compound; symmetry; system; method; remark; result; experiment
chalcostibite CuSbS2; -; -1.2% uniaxial strain along [010]; M06-2X; -; theoretical smallest direct gap 4.351 eV; unstrained CuSbS2 (Pnma): smallest direct gap 1.6 eV (300 K, optical absorption)
monoclinic KHSe; No. 11; -; DFT-r2SCAN; doubtful: it relaxed to a cell whose proportions differ from the given one's by over 8%; theoretical smallest direct gap 3.272 eV; -
chalcopyrite CuInS2; -; -; DFT-HSE06; -; theoretical smallest direct gap 1.234 eV; band gap 1.57 eV
trigonal Hg3SiS2F6; No. 164; -; HSE06+D3; -; theoretical smallest direct gap 4.961 eV; -
orthorhombic TiSiO4; No. 47; -2% biaxial strain in the (001) plane; DFT (LDA); -; theoretical smallest direct gap 1.199 eV; -
trigonal ordered In0.25Ga0.75P; No. 156; -; rev-vdW-DF2; -; theoretical smallest direct gap 0.782 eV; -
trigonal Hf2SnSSe5; No. 156; -2% biaxial strain in the (0001) plane; r2SCAN+rVV10; -; theoretical smallest direct gap 1.280 eV; -
tetragonal CO2; No. 136; at 1 GPa; PBEsol+D3; -; theoretical smallest direct gap 7.046 eV; -
tetragonal GeBr4; No. 121; -; HSE06+D3; -; theoretical smallest direct gap 4.532 eV; -
LiCaCl3; Cmc21; -; rev-vdW-DF2; -; theoretical smallest direct gap 5.411 eV; -
rhombohedral ordered Hf0.75Zr0.25S2; No. 166; +3.6% uniaxial strain along [1-100]; SCAN0; -; theoretical smallest direct gap 2.739 eV; -
CClN; Pmmn; on the lattice of CBrN; GW (G₀W₀@r2SCAN); -; theoretical smallest direct gap 9.937 eV; -
monoclinic C14H8S2; No. 14; -; DFT (LDA); -; theoretical smallest direct gap 2.566 eV; optical gap 3.25 eV (powder, absorption edge in diffuse reflectance)
rhombohedral GaBPAs; No. 160; -1.2% biaxial strain in the (0001) plane; DFT-PBEsol; -; theoretical smallest direct gap 1.322 eV; -
C6H6N2O4Se; Cc; on the lattice of C6H6N2O4S; HSE06+D3; -; theoretical smallest direct gap 3.824 eV; -
triclinic Cu3AgSn2S4Se2; No. 1; -; DFT-HSE06; -; theoretical smallest direct gap 0.658 eV; -
famatinite-type In0.75Ga0.25As; -; -; DFT-HSE06; -; theoretical smallest direct gap 0.549 eV; In0.75Ga0.25As (alloy, F-43m): band gap 0.57 eV (13 K, photoluminescence)
triclinic C8H5ClN4; No. 2; at 3 GPa; rVV10; -; theoretical smallest direct gap 2.496 eV; -
monoclinic Te2O2SeS; No. 6; +2% biaxial strain in the (001) plane; HSE06+D3; -; "theoretical smallest direct gap 2.258 eV; median energy of the optical transitions 5.117 eV"; -
monoclinic Sn7STe6; No. 12; -; N12-SX; -; theoretical smallest direct gap 0.239 eV; -
CsSrBi; P4/nmm; at 1 GPa; DFT (LDA); -; theoretical smallest direct gap 0.960 eV; -
Ca2SOCl2; C2; -; rev-vdW-DF2; -; theoretical smallest direct gap 2.756 eV; -
monoclinic ordered In0.25Al0.75As0.125P0.125Sb0.75; No. 8; -3% biaxial strain in the (001) plane; DFT-HSE06; -; "theoretical smallest direct gap 0.641 eV; energy relative to the unstrained cell 20.74 meV/atom; mean in-plane stress, positive in tension -4.068 GPa"; -
LiIn5S4Se4; P-42m; -1% uniaxial strain along [110]; evGW0@r2SCAN; -; theoretical smallest direct gap 2.371 eV; -
Cd2Al2Te4Se; P-3m1; -; rev-vdW-DF2; -; theoretical smallest direct gap 0.186 eV; -
Hf2ZrSe4Te2; P-3m1; +1% biaxial strain in the (0001) plane; HSE03; doubtful: the gap is so narrow that the bands may be crossed or inverted; theoretical smallest direct gap 0.686 eV; -
monoclinic SrPbBi4O8; No. 8; -; DFT-r2SCAN; -; theoretical smallest direct gap 2.627 eV; -
triclinic C4H8N10O8; No. 2; -1.6% biaxial strain in the (010) plane; r2SCAN+D3(BJ); -; theoretical smallest direct gap 2.888 eV; -
alpha-AgGaO2; No. 166; -; DFT-HSE06; -; theoretical smallest direct gap 3.457 eV; AgGaO2 (β, Pna21): band gap 2.1 eV
orthorhombic Cd3Be2S5; No. 44; -; DD-r2SCANH; -; theoretical smallest direct gap 3.336 eV; -
orthorhombic PF3; No. 40; -0.75% biaxial strain in the (100) plane; HSE06+D3; -; "theoretical smallest direct gap 7.507 eV; hole mass (harmonic mean over directions) 4.793 m_e; energy relative to the unstrained cell 0.492 meV/atom; mean in-plane stress, positive in tension -0.120 GPa"; -
MoF6; Pnma; +1.5% uniaxial strain along [001], other dimensions held; GW (G₀W₀@r2SCAN); -; theoretical smallest direct gap 7.644 eV; -